DFT results

Bi4SeS5 (space group Pm), sheet, 3 layers | HSE06@PBE | computed energy band gap: 0.89 eV
cubic Ni$_2$O$_4$Si (space group Fd-3m, No. 227) | DFT (PBE) | lattice parameter along the a axis: 8.123 angstrom; vs expt.: a = 8.043 Å (γ (spinel), 296 K, X-ray diffraction)
(11-20) wurtzite BP surface, 11.2 Å film | PBE+D4 | computed minimum direct energy gap: 1.623 eV; vs expt.: BP (F-43m): smallest direct gap 4.25 eV (film, photo- and electroreflectance)
Cu3Au-type Cu$_3$Pt, Rh substituting for Cu, 1 in 24 | DFT (r2SCAN) (remark: doubtful: it includes the strain energy of another functional's geometry) | substitution energy: 0.70 eV
TiIrSi2 (space group P21/m) | DFT (PBEsol) | V/N: 14.0 Å³/atom
1T-VTe2 (space group P-3m1) | vdW-DF-C09 (remark: doubtful: it includes the strain energy of another functional's geometry) | heat of formation: -0.28 eV/atom
tetragonal ordered EuSe$_{0.5}$S$_{0.5}$ (space group P4/mmm, No. 123) | DFT (PBE) (remark: doubtful: it includes the strain energy of another functional's geometry) | mixing energy relative to EuS and EuSe in the Fm-3m structure: 16.15 meV per atom
monoclinic S$_4$Se$_2$Sn$_2$Ti (space group C2/m, No. 12), 2D form, 1 layer | DFT (LDA) | computed energy band gap: 0.00 eV
CdI2-type Se$_2$Sn, 2D form, 1 layer | vdW-DF-cx | cleavage energy: 0.32 J m-2
TaNb (space group Pm-3m) | DFT (PBE) | V/N: 18.2 Å³/atom
monoclinic O$_8$TaTiV$_2$ (space group P2/m, No. 10) | DFT (r2SCAN) | net magnetization: 0.25 Bohr magnetons per atom
tetragonal CaO$_6$SrTi$_2$ (space group I-42m, No. 121), Bi substituting for Ca, 1 in 4 | DFT (PBEsol) (remark: doubtful) | total magnetic moment per cell: 0.316 Bohr magnetons | largest local spin magnetic moment μ$_{spin}$: 0.028 Bohr magnetons
Sr2NiWO6 (space group I4/m), (100) surface, 11.2 Å film | r²SCAN+rVV10 (remark: not the ground state) | computed energy band gap: 1.06 eV; vs expt.: bulk Sr2NiWO6 (I4/m): band gap 3.17 eV (powder, diffuse reflectance)
SnSiO4 (space group Cmmm) | DFT (PBE) | lattice parameter along the a axis: 6.327 angstrom | unit-cell edge length b: 6.503 angstrom | cell length c: 2.979 angstrom | crystallographic density D$_x$: 5.713 g cm⁻³ | average distance from each atom to its closest neighbor: 1.852 angstrom | minimum nearest-neighbour distance: 1.773 angstrom
(001) tetragonal GeO$_4$Zr surface (space group I4$_1$/a, No. 88), 10.7 Å film | DFT (PBE) | electron affinity χ: 3.87 eV
trigonal ordered WSe$_{1.5}$Te$_{0.5}$ (space group P-3m1, No. 164), neutral native Te interstitial, 36-atom cell, from the pure elements | PET-OMAD-S (machine-learned potential) (remark: doubtful: it includes the strain energy of another functional's geometry) | E$_f$: 1.94 eV
BaS, thin film exposing the (110) face, about 11 Å thick, with Ca for the outermost Ba | HSE06@PBE | computed energy band gap: 2.54 eV
TiMo (space group Cmmm), (100) surface, 6.3 Å film | SevenNet-l3i5 (machine-learned potential) | surface energy per unit area: 2.09 J m-2
triclinic Bi$_2$MnSe$_2$Te$_2$ (space group P1, No. 1) | r²SCAN+rVV10 | largest local spin magnetic moment μ$_{spin}$: 4.428 Bohr magnetons
KNbO3 (space group P4mm), N substituting for O (6-fold site), 1 in 24 | DFT (PBE) | substitution energy: 5.28 eV
tetragonal MgO$_4$Sn$_3$ (space group I4mm, No. 107) | SevenNet-0+D3(BJ) (machine-learned potential) | V/N: 16.9 Å³/atom
monoclinic LiPSe$_2$ (space group Cc, No. 9), neutral Se vacancy (2-fold site), under +2.4% of biaxial strain in the (100) plane (on the ordered crystal's own axes), 32-atom cell | DFT (PBE) | computed widest DOS gap near the Fermi level E$_F$: 0.955 eV | computed E$_{gap}$ (HOMO-LUMO): 0.955 eV
tetragonal Ga$_3$K$_2$ (space group I4/mmm, No. 139), neutral Ga vacancy (4-fold site), 30-atom cell, K-rich | DFT (r2SCAN) | E$_f$: 1.07 eV
monoclinic Ge$_3$N$_8$SiSn$_2$ (space group Pm, No. 6) | DFT (PBEsol) | mixing energy relative to Ge$_3$Si$_3$N$_8$ and Ge$_3$Sn$_3$N$_8$ in the P-6 structure: 48.33 meV per atom
Sc2Te3 (space group R-3m), sheet, 3 layers | PBE+D3(BJ) | cleavage energy: 0.46 J m-2
(11-20) rhombohedral ordered Sn$_{0.25}$Si$_{0.25}$Ge$_{0.5}$ surface (space group R3m, No. 160), 4.1 Å film, hydrogen-capped | DFT (PBEsol) | electron affinity χ: 3.12 eV
(11-20) wurtzite ClCu surface (space group P6$_3$mc, No. 186), 7.5 Å film | DFT (PBEsol) | ionisation energy: 5.35 eV
orthorhombic CoMnNiPt (space group Pmm2, No. 25) | DFT (PBEsol) | density of states N(E) averaged over approximately E$_F$ ± 0.2 eV: 1.129 states/eV per atom | ⟨v$_F$⟩: 2.309 10⁵ m/s | spin polarization near E$_F$: -13.64 % | largest local spin magnetic moment μ$_{spin}$: 3.096 Bohr magnetons
monoclinic AsGe$_2$Mg$_2$P$_3$ (space group C2, No. 5) | PBE+D3(BJ) (remark: doubtful: it includes the strain energy of another functional's geometry) | mixing energy relative to MgGeP$_2$ and MgGeAs$_2$ in the I-42d structure: 2.139 meV per atom
HgAs2O6 (space group P-31m), (11-20) surface, 5.0 Å film | DFT (PBEsol) | ionisation energy: 7.14 eV
monoclinic CdS$_4$Se$_3$TeZn$_7$ (space group Pm, No. 6) | DFT (PBEsol) (remark: doubtful: it includes the strain energy of another functional's geometry) | mixing energy relative to Cd$_8$S$_4$Se$_3$Te and Zn$_8$S$_4$Se$_3$Te in the Pm structure: 11.63 meV per atom
(001) FeSi-type OsSi surface, 9.5 Å film | PET-MAD-S 1.6 (machine-learned potential) | surface energy per unit area: 3.14 J m-2